Calculated properties

1. LiSrF3 in Pm-3m: DFT (r2SCAN) mass density 4.53 g cm⁻³, energy relative to competing phases 43 meV/atom, E_coh 4.97 eV atom⁻¹
2. UNi2Si2 in I4/mmm: DFT (r2SCAN) computed energy band gap 0.00 eV [observed: band gap = 0 eV (ThCr2Si2 type, a metal, no gap)]
3. Li2RaBaH6 (lithium radium barium hydride) in P4/mmm, tetragonal: DFT (r2SCAN) formation enthalpy -0.59 eV atom⁻¹
4. Si: silicon with 1 Li and 1 H added, and 1 Si removed, in charge state −2, structure 9c0424: PBEsol E_rel (start = 0) -0.68 eV
5. ZnCo2O4 in Fd-3m: DFT (r2SCAN) mass density 6.27 g cm⁻³, energy relative to competing phases -73 meV/atom, E_coh 4.68 eV atom⁻¹
6. NbSe2Cl2 in P-1, triclinic, (001) slab: r2SCAN+rVV10 electron affinity χ from a semilocal functional 4.15 eV, semilocal IP 5.26 eV
7. Cu3HgGaS4 (copper mercury gallium sulfide) in Cm, monoclinic: DFT (r2SCAN) formation enthalpy -0.36 eV atom⁻¹
8. intermetallic LaIn3 in Pm-3m, cubic, (111) slab: DFT (r2SCAN) E_surf 0.73 J m⁻²
9. quartz (SiO2) in P3_221, trigonal: DFT (r2SCAN) volume 12.6 Å^3/atom [observed: volume = 12.62 Å³/atom (diffraction)]
10. Ca2Y6S7 (calcium yttrium sulfide) in Fm-3m, cubic, (100) slab: r2SCAN+rVV10 E_surf 0.87 J m⁻²
11. Lu2CCl2 in R-3m, rhombohedral: r2SCAN+rVV10 magnetic moment per atom 0.00 μ_B/atom
12. intermetallic CsCu3Au6 in Cmmm, orthorhombic: DFT-PBE formation enthalpy -0.04 eV atom⁻¹
13. intermetallic BaPdAl in P6_3/mmc, hexagonal, (0001) slab: DFT (r2SCAN) E_surf 0.80 J m⁻²
14. SrLaGaO4 (strontium lanthanum gallium oxide) in I4mm, tetragonal: hybrid DFT (HSE06) computed direct gap Eg^dir 5.07 eV, mass density 6.46 g cm⁻³, energy relative to competing phases 27 meV/atom [observed: SrLaGaO4 (K2NiF4 type, I4/mmm): density = 6.388 g/cm³]
15. Sc2OsIr in Fm-3m, (110) surface: DFT (r2SCAN) workfunction 4.21 eV
16. Al3SiCN3 in P3m1, trigonal: DFT (r2SCAN) formation enthalpy -1.28 eV atom⁻¹
17. FeSi2 (iron silicide) in P4/mmm, tetragonal, (101) slab: RPBE ΔE_C (RPBE) 2.67 eV, ΔE_O (RPBE) -0.60 eV, DFT-RPBE ΔΔE_ads(C − O) 3.27 eV
18. TiOCl2 in C2/m, monoclinic: r2SCAN+rVV10 formation enthalpy -2.45 eV atom⁻¹
19. intermetallic PtZnSn in F-43m, cubic: DFT (r2SCAN) mass density 10.75 g cm⁻³, energy relative to competing phases 8 meV/atom, E_coh 3.96 eV atom⁻¹, N(EF) 0.36 per eV per atom
20. Al2O3: α-Al2O3 with 2 C, 1 O and 1 Si added, and 3 Al removed, in charge state +1, structure 89a0e3: DFT (r2SCAN) E_rel (start = 0) -0.17 eV
21. 10% CdTe-alloyed ZnTe:As (N_As = 10^18.2 cm⁻³, T_growth = 500 °C, anion share = 0.4): r2SCAN (remark: in holes, at the solubility limit) common logarithm of the doping limit per cubic centimetre 19.43
22. AgCdInS3 (silver cadmium indium sulfide) in Cc, monoclinic: DFT (r2SCAN) magnetic moment per atom 0.00 μ_B/atom
23. BaIr2Si2 (barium iridium silicide) in I4/mmm, tetragonal, (001) slab, alt. termination: DFT (r2SCAN) E_surf 1.02 J m⁻²
24. intermetallic LaScMg2 in Fm-3m, cubic: DFT (r2SCAN) magnetic moment per atom 0.00 μ_B/atom